CoPt3Ge4 (Pm, #6), (010) in-plane biaxial strain of +0.8% by DFT-PBE -> lattice constant a 5.653 Å, lattice constant b 3.647 Å, lattice constant c 6.207 Å, density 12.13 g/cm³, mean distance to the nearest neighbour 2.458 Å, shortest distance from Pt to its first shell of neighbours 2.427 Å
Mn3IrN (P-4m2, #115) by DFT-PBEsol -> density of states within about 0.4 eV of the Fermi level 0.588 states/eV per atom, largest spin moment on one atom 2.957 μB
KLaTiO4 (P4/nmm) by DFT (r2SCAN) -> volume 14.2 Å³/atom [measured: volume 14.20 Å³/atom (298 K, diffraction)]
Li8CrO6 (R-3, #148) by DFT-PBEsol -> formation energy -1.95 eV/atom
silicon-I by DFT-PBE -> static dielectric constant 13.0 [measured: static permittivity 11.8 (DC)]
Ca2ErFe2Ga7 (R-3m, #166) by DFT-PBE -> formation energy -0.34 eV/atom
SnWO5 (Cm, #8), (001) in-plane biaxial strain of +1.5% by PET-MAD-S 1.6 (machine-learned potential) -> volume 13.1 Å³/atom
VGe3 (Pm-3n, #223), uniaxial strain ε = +2.4% along [111] by RPBE -> density of states within about 0.2 eV of the Fermi level 0.549 states/eV per atom, spin polarisation near the Fermi level -35.25 %, largest spin moment on one atom 1.379 μB
CdZn2S3 (P3m1, #156), (0001) in-plane biaxial strain of +1.2% by DFT (LDA) -> volume 20.5 Å³/atom
TiWAs2 (Imm2, #44), (010) in-plane biaxial strain of +1% by DFT-PBEsol -> longest distance from As to its first shell of neighbours 2.585 Å, strain normal to the (010) plane -0.956 %
K2HfF6 (C2/c) by PET-OMAD-S (machine-learned potential) -> volume 14.2 Å³/atom
cubic double perovskite Ba2CaOsO6, (111) in-plane biaxial strain of +0.5% by PET-OMat-S (machine-learned potential) (remark: not the ground state) -> volume 15.2 Å³/atom [measured: unstrained Ba2CaOsO6 (Fm-3m): volume 14.60 Å³/atom (diffraction)]
cadmium metastannate (CdSnO3) (C2/m, #12) by TPSS (remark: doubtful: it includes the strain energy of another functional's geometry) -> formation energy -1.45 eV/atom
VWSe2Te2 (P3m1, #156) by DFT-PBE -> density of states within about 0.2 eV of the Fermi level 0.164 states/eV per atom, spin polarisation near the Fermi level -51.39 %, largest spin moment on one atom 1.137 μB
SnGe (P3m1, #156) by WC -> density of states within about 0.2 eV of the Fermi level 0.122 states/eV per atom
SrScB4C4 (P4/m), -3% uniaxial strain along [110], other dimensions held by PBE+SOC -> density of states within about 0.2 eV of the Fermi level 0.114 states/eV per atom